Computed values

| Formula | Space group | System | Functional | Remark | Result | measured |
|---|---|---|---|---|---|---|
| LiRuGa2 | Fm-3m | - | GGA-PBEsol | - | lattice constant a 5.981 Å | a = 6.077 Å (diffraction) |
| amorphous Ga-Zn-O with Ga:Zn = 1:2 | - | O atom (bonded to 1 Ga and 2 Zn at 1.82 to 1.92 Å), undefected host, quenched structure no. 1 | r²SCAN | such values missed their lab check; a learned potential made the glass | quadrupole coupling C_Q of ¹⁷O 4.99 MHz; field-gradient asymmetry η 0.87 | - |
| CFO/Cu(111) adsorption system | - | - | optB88-vdW//rev-vdW-DF2 | the same calculation in rev-vdW-DF2 missed its lab check | formation energy (against H2O(g), CH4(g), HF(g) and H2(g)) 2.31 eV | - |
| bare Mo(110) | - | ordered monolayer of the phosphonic acid C18H39O3P (R-PO(OH)2 → RPO3H* + ½ H2, R = octadecyl), 4.09 molecules per nm², 2 per cell | BEEF-vdW on rev-vdW-DF2 geometries | this kind of calculation missed its lab check; such changes were mostly too negative | change in work function on coating -1.85 eV | - |
| SiH2(NEt2)2 adsorbed on fluorinated monoclinic ZrO2(-111), with 18.0 F per nm² | - | 0.75 intact molecules per nm² | r2SCAN+rVV10 | the surface is metastable, as it has a lower form; a bond of the surface opens | deformation energy of the surface 0.30 eV; deformation energy of the adsorbate 0.14 eV; interaction energy of the deformed adsorbate and surface -1.49 eV; nonlocal dispersion term of the adsorption energy -0.67 eV | - |
| 4H-SiC | - | O_{C}-P_{Si} pair, 4H polytype, charge +2, spin 1/2, on the hexagonal site of C and the quasi-cubic site of Si, about Cs symmetry, nucleus: C with 1 P at 1.78 Å and 3 Si at 1.91 to 1.93 Å, 1.78 Å from the atom with the most spin, mean of 3 alike | HSE | - | principal ¹³C hyperfine value (smallest in size) 0.20 MHz; principal ¹³C hyperfine value (middle in size) 0.38 MHz; principal ¹³C hyperfine value (largest in size) 20.2 MHz; core-polarization part of the isotropic ¹³C hyperfine coupling -5.79 MHz | - |
| rock salt GaN with Ca on 12.5% of the cation sites and Hf on 12.5% of the cation sites | - | stress-free, one quasi-random Ga36Ca6Hf6N48 cell | DFT-LDA | not checked against measurements | lattice constant a 4.405 Å | - |
| NiSi2 | - | close-packed step with a triangular microfacet (type B) between (111) terraces, fluorite structure, unreconstructed, terrace ending in a whole Si-Ni-Si layer, one layer high, from the vicinal (331) surface with terraces 7.7 Å wide, second lowest-energy edge termination in PBEsol at midway chemical potentials, whose least coordinated atom is Ni with 4 neighbours, with 1 fewer Si atom per period than the crystal and its terraces would have, for the Si atom with 6 neighbours within 2.80 Å | GGA-PBEsol | - | outward displacement from the bulk site (normal to the vicinal surface) 0.02 Å; mean change in its bond lengths from the bulk -0.5 % | - |